DFT results

- chalcopyrite ZnSiP2 (space group I-42d), temperature: 300, mass of: Si, mass: 65.4: Boltzmann equation in r²SCAN, with Si's mass set to 65.4 wave-like tunneling fraction of the lattice thermal conductivity at room temperature from the Boltzmann transport equation in r2SCAN with the mass of one element altered 0.43 %, four-phonon contribution to the total scattering rate of heat-carrying phonons at room temperature with one element's mass modified (BTE, r2SCAN) 7.0 %, phonon MFP at 50% κ_L accumulation at room temperature from the r2SCAN BTE with the atomic mass of one element modified 550.9 nm, κ_L along a at room temperature (BTE, r2SCAN, one element's mass modified) 38.82 W/m-K, b-direction κ_ph at room temperature from the Peierls–Boltzmann equation at the r²SCAN level, with one element assigned a different atomic mass 38.82 W/m-K, κ_L along c at room temperature (r2SCAN BTE, mass of one atomic species changed) 39.43 W/m-K
- tetragonal Zn2SnGeP4 (space group I-4), temperature: 300, mass of: Ge, mass: 28.1: Boltzmann equation in r²SCAN, with Ge's mass set to 28.1 directionally averaged κ_L at room temperature from the r2SCAN phonon BTE with one element's mass altered 30.84 W/m-K, r2SCAN Boltzmann-transport lattice thermal conductivity κ_l along the best-conducting direction at room temperature after mass substitution on one element 31.68 W/m-K, smallest principal component of the lattice thermal conductivity tensor at room temperature from the Boltzmann transport equation with r²SCAN and a modified mass for one element 29.16 W/m-K, ratio of maximum to minimum directional lattice thermal conductivity at room temperature from the Boltzmann transport equation with r2SCAN and an altered atomic mass for one element 1.09, κ_lat (avg., isotopically pure, 300 K, r2SCAN-BTE, mass of one element modified) 33.12 W/m-K, mean phonon Γ/ω at room temperature (r2SCAN BTE, atomic mass of one species altered) 0.88 %
- orthorhombic Ag2PdO2 (space group Immm): Boltzmann equation in r²SCAN off-diagonal share of the lattice thermal conductivity at room temperature from r2SCAN Boltzmann transport 5.03 %, anisotropy factor κ_lat(max)/κ_lat(min) at room temperature from the BTE with the r2SCAN meta-GGA 12.49, lowest principal lattice thermal conductivity at room temperature from the phonon Boltzmann equation with r2SCAN force constants 0.75 W/m-K, mean ratio of phonon line width to phonon frequency at room temperature (DFT-BTE, r2SCAN) 5.91 %, average lattice thermal conductivity at room temperature from the Boltzmann transport equation with r2SCAN 4.70 W/m-K
- tetragonal MoRu8 (space group I4/mmm): phonons alone in r²SCAN, at 300 K electron MFP at room temperature 2.6 nm, ρ_ph(300 K) 25.88 μΩ cm
- chalcopyrite CuBSe2 (space group I-42d): r2SCAN meta-GGA compression modulus 98 GPa
- Sr4GaSi3 (space group Pmm2): DFT (PBEsol) shear modulus μ 30 GPa, Young's modulus E 74 GPa
- orthorhombic CaIrSn2 (space group Cmcm): r2SCAN meta-GGA mean atomic volume 22 Å³ per atom
- trigonal LaScPt2Ge2 (space group P-3m1): r2SCAN meta-GGA magnetization M 0.0 μB/atom
- hexagonal Ba4Nb2O9 (space group P6_3/m): Meep, on r²SCAN with the gap of HSE06 efficiency η of a metalens zone (λ = 532 nm) 25 %
- Au3TiTe4 (space group P-43m): r²SCAN+rVV10 ρ 8.23 g cm⁻³, ΔE vs. competing phases 57 meV per atom, E_coh per atom 3.55 eV per atom, electronic DOS g(E_F) 0.62 per eV per atom
- monoclinic Tb3CuGa3 (space group C2/m): r2SCAN meta-GGA ρ 8.16 g cm⁻³, ΔE vs. competing phases 14 meV per atom, electronic DOS g(E_F) 0.43 per eV per atom
- ZnInAlO4 (space group Cmcm): r²SCAN with independent particles and HSE06's gap constringence 36.6, spread of the absorption onset energy E_onset between polarisations 0.79 eV, high-frequency dielectric constant ε_∞ in the independent-particle approximation 3.39, photovoltaic efficiency limit for an absorber thickness of 500 nm 0.2 %, abs. coeff. (589 nm) 0.00 per μm
- tetragonal CuGaGeS4 (space group I-4): HSE06 hybrid DFT theoretical direct gap E_g^dir 2.75 eV, theoretical E_g^SOC 2.74 eV
- rhombohedral CaNi3 (space group R-3m), (0001) surface plane: r²SCAN+rVV10 surface energy 1.4 J m-2
- monoclinic La3ZnGaGe4 (space group Cm): r2SCAN meta-GGA lowest principal value of ρ_e-ph at room temperature from r2SCAN with any correction for spin-orbit interaction 48.51 μΩ cm
- tetragonal BaCd4Ge2 (space group P4_2/mnm): r2SCAN meta-GGA magnetization M 0.0 μB/atom
- tetragonal ZnIn2SnP4 (space group I-4), temperature: 600, bands: hse06, carriers: holes, doping: 19: perturbation theory (r²SCAN) optical dielectric constant (AMSET input) 10.1
- monoclinic Ag2HgGeS4 (space group Pc), (011) surface plane: r²SCAN+rVV10 surface energy 0.4 J m-2
- tetragonal tantalum orthoborate (space group I4_1/amd): PBE0 mean atomic volume 9 Å³ per atom; vs experiment: volume 8.82 Å³/atom (diffraction)
- cubic PdSi64 (space group P-43m): r2SCAN meta-GGA aa component of the lattice thermal conductivity tensor at room temperature (BTE with r2SCAN force constants) 7.67 W/m-K, b-axis κ_l at room temperature obtained by solving the BTE with the r²SCAN functional 7.67 W/m-K, lattice thermal conductivity along the c axis at room temperature (BTE, r2SCAN) 7.67 W/m-K, mean free path above which phonons carry half of the heat at room temperature (Boltzmann transport, r²SCAN) 11.1 nm, lattice contribution to the thermal conductivity at room temperature (directional average, single isotope per element, r2SCAN + BTE) 7.83 W/m-K, Γ_4ph/Γ_total of heat-carrying phonons (r2SCAN, 300 K) 7.1 %
- rhombohedral Zn4TeSe3 (space group R3m): Boltzmann equation in r²SCAN+rVV10 off-diagonal share of the lattice thermal conductivity at room temperature from r2SCAN Boltzmann transport 2.00 %, anisotropy factor κ_lat(max)/κ_lat(min) at room temperature from the BTE with the r2SCAN meta-GGA 1.28, lowest principal lattice thermal conductivity at room temperature from the phonon Boltzmann equation with r2SCAN force constants 10.22 W/m-K, mean ratio of phonon line width to phonon frequency at room temperature (DFT-BTE, r2SCAN) 1.00 %, average lattice thermal conductivity at room temperature (r2SCAN+rVV10) 12.1 W/m-K
- monoclinic Tilden's reagent (space group P2_1/m): the Bethe-Salpeter equation for an X-ray absorption spectrum (on r²SCAN's bands) σ_abs at the first N K-edge XAS peak (BSE) 15.24 Mb
- Fe2Ni5Ga (space group Fmmm): r2SCAN meta-GGA mean atomic volume 11 Å³ per atom
- monticellite (CaMgSiO4) (space group Pnma): r2SCAN meta-GGA mean atomic volume 12 Å³ per atom; vs experiment: volume 12.24 Å³/atom (diffraction)
- trigonal CsPbLaF6 (space group P3), (10-10) surface plane: r2SCAN meta-GGA surface energy 0.4 J m-2
- trigonal Ba5Ta4O15 (space group P-3m1): r2SCAN meta-GGA maximum directional lattice thermal conductivity at room temperature from the Boltzmann transport equation with r2SCAN 3.80 W/m-K
- trigonal Ca2In2S5 (space group P-3m1): HSE06 hybrid DFT theoretical E_gap 1.7 eV
- tetragonal CaCdZn2Se4 (space group I-42m): r²SCAN+rVV10 aa component of the lattice thermal conductivity tensor at room temperature (BTE with r2SCAN force constants) 2.84 W/m-K, b-axis κ_l at room temperature obtained by solving the BTE with the r²SCAN functional 2.84 W/m-K, lattice thermal conductivity along the c axis at room temperature (BTE, r2SCAN) 1.90 W/m-K, mean free path above which phonons carry half of the heat at room temperature (Boltzmann transport, r²SCAN) 16.6 nm, lattice contribution to the thermal conductivity at room temperature (directional average, single isotope per element, r2SCAN + BTE) 2.56 W/m-K, r2SCAN BTE 4ph share of heat-carrying phonon scattering at room temperature 16.2 %
- FeB-type titanium monosilicide: r2SCAN meta-GGA energy width of the hyperbolic regime 0.00 eV, C* value in CIELAB colour space 4, CIELAB lightness 76, a* 1, CIE 1976 colour parameter b* 4, lowest plasma energy ħω_p over all polarisations 2.49 eV
- tetragonal iron trigallide (space group P4_2/mnm): r2SCAN meta-GGA compression modulus 118 GPa
- BiSb3Te6 (space group R3m): r²SCAN+rVV10 mean free path above which phonons carry half of the heat at room temperature (Boltzmann transport, r²SCAN) 15.1 nm, lattice contribution to the thermal conductivity at room temperature (directional average, single isotope per element, r2SCAN + BTE) 1.26 W/m-K, r2SCAN BTE 4ph share of heat-carrying phonon scattering at room temperature 8.3 %
- cubic diberyllium carbide (space group Fm-3m): r2SCAN meta-GGA ρ 2.47 g cm⁻³, ΔE vs. competing phases -277 meV per atom; vs experiment: density 2.4 g/cm³